Simulation summary

Crystal, Space group, System, Method, Calculated band gap E_g [eV], experimental value
CaSc₄Ga₅(101) surface, "P4/mmm, no. 123", 9.9 Å thick layer, hybrid DFT (HSE06), 0.00, -
InAlSe₃, "Cc, no. 9", -, DFT-LDA, 1.08, -
ZrGe₃, "Cmcm, no. 63", -, hybrid DFT (HSE06), 0.00, -
AgInSn2, P4/mmm, "(110) surface, 4.7 Å film", MS-B86bl, 0.00, -
TaPtS₂Se₂, "Cm, no. 8", "freestanding sheet, 2 ML", DFT-LDA, 0.00, -
Mn4CuAl5, P4/mmm, -, hybrid DFT (HSE06), 0.00, -
Fr₄HfTe₄, "I-42m, no. 121", -, DFT (r2SCAN), 2.61, -
Mg₂Zn₃Se₅(100) surface, "I-4m2, no. 119", 4.1 Å thick layer, r²SCAN+D3(BJ)-ATM, 3.08, -
Hf₅Fe₄Ga(110) surface, "P4/mmm, no. 123", 8.8 Å thick layer, hybrid DFT (HSE06), 0.00, -
Bi₂Se₂Te, "R3m, no. 160", "freestanding sheet, 3 ML", GW (G0W0 from PBEsol), 0.38, "bulk Bi2Se2Te (alloy, R-3m): band gap 0.25 eV (ARPES at 10-80 K)"
Zr4GaSnC2, P-6m2, "(11-20) surface, 6.6 Å film", DFT (r2SCAN), 0.00, -
Ba₃SnCl₂, -, "film, in (010) orientation,, about 10 Å thick, orientation given in the ordered crystal's axes, with calcium in place of the outermost barium", hybrid DFT (HSE06), 0.45, -